Calculated properties

Calculations on Na4CuPdF8 in P-1 (+1.6% biaxial strain in the (100) plane) with PBEsol yield a net magnetic moment of 0.1 μB per atom.
With PBEsol+U, we obtain for hafnium titanium vanadium oxide (Hf2TiVO8) in P-42m, tetragonal a largest spin moment on one atom of 1.007 μB.
With AM05, we obtain for cadmium tin sulfide (CdSn3S4) in R-3m, rhombohedral (remark: doubtful: it includes the strain energy of another functional's geometry) a formation energy of -0.5 eV per atom.
In the lab, ZnS0.5Te0.5 (alloy) shows a band gap of 2.36 eV. Calculations on Zn2STe in P3m1 with PBEsol yield a calculated band gap of 0.3 eV.
Calculations on TaNbW2 in P2/m (-2% uniaxial strain along [100]) with PBEsol yield a calculated band gap of 0.0 eV.
With PBE+D3(BJ), we obtain for TaWS3Se in P3m1, trigonal (-1% biaxial strain parallel to (0001)) a strain normal to the (0001) plane of 0.295 %.
Calculations on Pr2Ni3Ge2Si3 in Ibam with PBE yield a lattice constant a of 9.692 Å, a lattice constant b of 11.69 Å and a lattice constant c of 5.869 Å.
Calculations on intermetallic Ag6GaSn in Pmm2, orthorhombic with PBEsol yield a calculated band gap of 0.0 eV.
Calculations on ordered ZnSe0.25Te0.75 in R3m, rhombohedral with PET-MAD-S 1.6 (machine-learned potential) yield a formation energy of -0.6 eV per atom.
Calculations on tungsten aluminum carbide (W3AlC2) in P63/mmc, hexagonal (+0.75% biaxial strain parallel to (0001)) with LDA yield a lattice constant a of 3.042 Å, a lattice constant c of 18.21 Å, a density of 13.72 g/cm³, a mean distance to the nearest neighbour of 2.213 Å, a shortest distance from W to its first shell of neighbours of 2.081 Å and a longest distance from W to its first shell of neighbours of 2.167 Å.
With r2SCAN, we obtain for Ca2CdGeO5 in Pmm2, orthorhombic a volume of 20 Å³ per atom.
Calculations on In3Ga3NAs5 in Pm, monoclinic with MS2 yield a calculated band gap of 0.0 eV.
With LDA, we obtain for lead zirconium tin oxide (Pb3ZrSn2O9) in P4/mmm, tetragonal a volume of 13 Å³ per atom.
With GFN1-xTB (tight binding), we obtain for SnGe3Si8 in P3m1, trigonal (-2% uniaxial strain parallel to [0001]) a volume of 23 Å³ per atom.
With PBEsol, we obtain for wolframite-type ScNbO4 (+1% biaxial strain parallel to (001)) an energy relative to the unstrained cell of 1.833 meV/atom and a mean in-plane stress, positive in tension of 2.808 GPa.
When unstrained InAs (F-43m) is measured, the volume is 27.79 Å³/atom (diffraction). Calculations on zinc-blende InAs in F-43m (+2% uniaxial strain along [111]) with PBEsol yield a volume of 29 Å³ per atom.